Crystal	Space group	Case	measured	Functional	Remark	Result
tetragonal zirconium titanium niobium germanide Zr2TiNbGe2	P-4m2	-	-	WC	doubtful: it includes the strain energy of another functional's geometry	E_f -0.78 eV per atom
TeN2	Fd-3m	-	-	DFT-PBEsol	without LO-TO splitting	highest optical phonon frequency at Γ 1004 cm⁻¹
cubic boron nitride (BN)	F-43m	(110) plane strained biaxially by +2.4%, remaining dimensions unchanged	BN (hexagonal (h-BN), P63/mmc): smallest direct gap 6.45 eV (film, doped, 300 K, photocurrent excitation spectroscopy)	DD-r2SCANH	-	theoretical minimum direct energy gap 10.74 eV
VTi3C2N2	P4/mmm	-	-	DFT-PBEsol	-	volume 9.3 Å^3/atom
orthorhombic CsH2SI	Pmma	-	-	mBEEF	-	E_f -0.83 eV per atom
triclinic InPS3Se	P1	-	-	DFT-r2SCAN	-	lowest Γ-point phonon frequency excluding acoustic modes (imaginary reported as negative) 64.37 cm⁻¹; average ε∞ 5.400; directionally averaged long-wavelength refractive index 2.324
NiIr3Co4	C222	-	-	DFT-HSE06	doubtful: the cell isn't fully relaxed	E_f -0.09 eV per atom
B2AsSb	P-4m2	-	-	DFT-r2SCAN	-	volume 15.9 Å^3/atom
L21 AlPd2Zr	-	-	-	revTPSS	-	volume 16.4 Å^3/atom
trigonal HfLaSbO6	P312	-	-	PET-MAD-S 1.6 (machine-learned potential)	-	lowest Γ-point phonon frequency excluding acoustic modes (imaginary reported as negative) 101.7 cm⁻¹; direction-averaged lattice contribution to the thermal conductivity at room temperature 6.135 W/(m K); lattice contribution to the thermal conductivity normal to the c axis at room temperature 6.830 W/(m K); lattice thermal conductivity κL along c at room temperature 4.745 W/(m K); average lattice thermal conductivity of the isotopically pure crystal at room temperature 6.150 W/(m K)
delafossite copper aluminum oxide	R-3m	-	-	DFT-r2SCAN	-	highest Γ-point phonon frequency of the simulation cell 773.1 cm⁻¹
monoclinic Ba2CN2BrI	Cm	under 6 GPa	-	DFT-HSE06	-	theoretical minimum direct energy gap 5.010 eV
cubic PtPb2 intermetallic	Fm-3m	-	-	DFT-HSE06	-	density of states within about 0.2 eV of the Fermi energy 0.403 states/eV per atom; average Fermi velocity 10.70 10⁵ m/s; modulus of rigidity (Hill average) 18.10 GPa; Young's modulus (Voigt–Reuss–Hill average) 50.48 GPa; c11 120.1 GPa; c12 59.30 GPa
monoclinic Al2GaSbP2	Cm	-	-	DFT-r2SCAN	-	volume 23.0 Å^3/atom
rhombohedral titanium carbide Ti4C3	R3m	using the Mo4C3 cell parameters	-	DFT-r2SCAN	-	density of states within about 0.2 eV of the Fermi energy 0.501 states/eV per atom
orthorhombic aluminum tetraoxycarbide (Al4CO4)	Cmc21	-	Al4CO4 (orthorhombic): refractive index 1.985 (at 589 nm, least principal value)	PBEsol+D3(BJ)	-	average ε∞ 3.353; directionally averaged long-wavelength refractive index 1.831
ScInAl2O6	P-3m1	-	-	DFT-PBEsol	-	bulk modulus K 201 GPa
rhombohedral hafnium niobium carbide HfNb2C2	R-3m	-	-	DFT-PBEsol	-	volume 13.2 Å^3/atom
rhombohedral zinc chromium oxide ZnCrO3	R-3	-	-	DFT-PBEsol	-	volume 9.7 Å^3/atom
cubic HfZrMn4 intermetallic	F-43m	uniaxially strained by -1% along [110]	-	PET-OMat-S (machine-learned potential)	-	lowest Γ-point phonon frequency excluding acoustic modes (imaginary reported as negative) 131.7 cm⁻¹
orthorhombic molybdenum monocarbide (MoC)	Cmcm	under 12 GPa	-	DFT-HSE06	-	volume 10.3 Å^3/atom
trigonal Cu3Ir4Sn2 intermetallic	P-3m1	-	-	HISS	-	volume 14.4 Å^3/atom
hexagonal cesium lithium sulfide CsLiS	P-6m2	-	-	DFT (LDA)	-	volume 25.5 Å^3/atom
orthorhombic Ta3Co5 intermetallic	Cmmm	-	-	DFT-HSE06	-	density of states within about 0.4 eV of the Fermi energy 0.437 states/eV per atom; highest Γ-point phonon frequency of the simulation cell 259.5 cm⁻¹
tetragonal AgCuIn intermetallic	I4mm	-1.5% equibiaxial strain in (100)	-	r2SCAN+SOC	-	theoretical energy gap 0.00 eV
Cd2SnO4	Pbam	+1.5% uniaxial strain along [001]	Cd2SnO4 (Pbam): a = 5.546, b = 9.888, c = 3.193 Å (diffraction, on the paper's own axes)	DFT-r2SCAN	-	unit-cell edge length a 5.577 Å; cell parameter along the b axis 9.860 Å; c 3.248 Å; crystal density 7.578 g/cm3; nearest-neighbor distance averaged over all atoms 2.130 Å; shortest O–neighbor distance in the first coordination shell 2.045 Å
Bi4P2Se3	P-3m1	-	-	PBEsol+D3(BJ)	-	volume 25.1 Å^3/atom
monoclinic BiHgOSe	C2	-	-	AM05	doubtful: it includes the strain energy of another functional's geometry	E_f -0.61 eV per atom
orthorhombic La2Pt4ZnAg3 intermetallic	C222	-	-	DFT-r2SCAN	-	E_f -0.68 eV per atom
monoclinic Cu2ZnGeTeSe3	Cm	-	-	DFT-r2SCAN	-	theoretical energy gap 0.00 eV
wurtzite SiGe	P63mc	under 6 GPa	Si0.5Ge0.5 (alloy, amorphous): optical gap 1.45 eV (film, hydrogenated a-Si,Ge:H, about 50 at.% Ge, glow discharge, Tauc plot)	DFT-HSE06	-	theoretical energy gap 0.90 eV
cubic PtRhCu2 intermetallic	Fm-3m	-	-	DFT-PBEsol	-	volume 12.9 Å^3/atom